First-principles data

SiGe (space group P63/mmc, hexagonal), +2.4% uniaxial deformation along [11-20] by PET-OMat-S (machine-learned potential) (remark: without LO-TO splitting) → highest phonon wavenumber at q = 0 (without LO–TO splitting) 458 cm-1 [measured: Si0.5Ge0.5 (diamond-type random alloy, Fd-3m): highest zone-centre phonon 490 cm⁻¹ (film, 300 K, Raman scattering)]
hcp Ta by GGA-PBEsol (remark: without LO-TO splitting) → highest phonon wavenumber at q = 0 (without LO–TO splitting) 191 cm-1